First-principles data

formula	space group	functional	result	measured
Ag2GeS3	Cc	GW (G0W0@r²SCAN)	quasiparticle weight at valence top 0.75; quasiparticle weight at conduction bottom 0.78	-
SrCuSeF	P4/nmm	GW (G0W0@r²SCAN)	quasiparticle weight at valence top 0.74; quasiparticle weight at conduction bottom 0.81	-
CaLu₂O₄	#227	GW (G0W0@r²SCAN)	quasiparticle weight at valence top 0.77; quasiparticle weight at conduction bottom 0.85	-
Cu2ZnGeSe2S2	Fmm2	GW (G0W0@r²SCAN)	quasiparticle weight at valence top 0.69; quasiparticle weight at conduction bottom 0.74	-
Cu₂InBS₄	#82	GW (G0W0@r²SCAN)	quasiparticle weight at valence top 0.71; quasiparticle weight at conduction bottom 0.79	-
BaAg₂SiSe₄	#121	GW (G0W0@r²SCAN)	quasiparticle weight at valence top 0.78; quasiparticle weight at conduction bottom 0.81	-
Cu₃PSe₂S₂	#31	GW (G0W0@r²SCAN)	quasiparticle weight at valence top 0.72; quasiparticle weight at conduction bottom 0.76	-
La₃YO₆	#148	GW (G0W0@r²SCAN)	quasiparticle weight at valence top 0.76; quasiparticle weight at conduction bottom 0.83	-
ordered Mg₀.₂Zn₀.₈O	#156	GW (G0W0@r²SCAN)	quasiparticle weight at valence top 0.76; quasiparticle weight at conduction bottom 0.82	-
ordered Cd₀.₇₅Zn₀.₂₅O	#31	GW (G0W0@HSE06)	quasiparticle weight at valence top 0.76; quasiparticle weight at conduction bottom 0.83	-
Ag₃SbO₄	#91	GW (G0W0@HSE06)	quasiparticle weight at valence top 0.77; quasiparticle weight at conduction bottom 0.82	-
LaSiBO5	P31	GW (G0W0@r²SCAN)	quasiparticle weight at valence top 0.81; quasiparticle weight at conduction bottom 0.85	-
Sr₂VN₃	#15	GW (G0W0@r²SCAN)	quasiparticle weight at valence top 0.74; quasiparticle weight at conduction bottom 0.74	-
ordered InAs₀.₈₇₅P₀.₁₂₅	#216	GW (G0W0@HSE06)	quasiparticle weight at valence top 0.76; quasiparticle weight at conduction bottom 0.78; computed band gap with spin-orbit coupling 0.54 eV	-
SrAg2Se2	P-3m1	GW (G0W0@r²SCAN)	quasiparticle weight at valence top 0.77; quasiparticle weight at conduction bottom 0.80	-
Ag₂HgGeTeSe₃	#8	GW (G0W0@HSE06)	quasiparticle weight at valence top 0.72; quasiparticle weight at conduction bottom 0.74	-
Cu₂HgSnSeS₃	#8	GW (G0W0@HSE06)	quasiparticle weight at valence top 0.71; quasiparticle weight at conduction bottom 0.76	-
BaSr₃Ti₄O₁₂	#107	GW (G0W0@r²SCAN)	quasiparticle weight at valence top 0.74; quasiparticle weight at conduction bottom 0.75; computed band gap with spin-orbit coupling 3.62 eV	Ba0.25Sr0.75TiO3 (alloy, Pm-3m): band gap 3.4 eV (film, UV-vis spectrophotometry)
silver arsenate (Ag₃AsO₄)	#15	GW (G0W0@r²SCAN)	quasiparticle weight at valence top 0.73; quasiparticle weight at conduction bottom 0.77	-
Ag₃SbS₄	#121	GW (G0W0@r²SCAN)	quasiparticle weight at valence top 0.72; quasiparticle weight at conduction bottom 0.75	-
chalcopyrite copper aluminum diselenide	-	GW (G0W0@r²SCAN)	quasiparticle weight at valence top 0.72; quasiparticle weight at conduction bottom 0.80	-
Ag₂CdSnSe₄	#121	GW (G0W0@HSE06)	quasiparticle weight at valence top 0.75; quasiparticle weight at conduction bottom 0.78	-
kesterite-type Ag₂ZnGeSe₄	-	GW (G0W0@r²SCAN)	quasiparticle weight at valence top 0.75; quasiparticle weight at conduction bottom 0.78	-
CsAuTe	Pmma	GW (G0W0@r²SCAN)	quasiparticle weight at valence top 0.77; quasiparticle weight at conduction bottom 0.81; computed band gap with spin-orbit coupling 2.27 eV; computed least direct gap with spin-orbit coupling 2.27 eV	-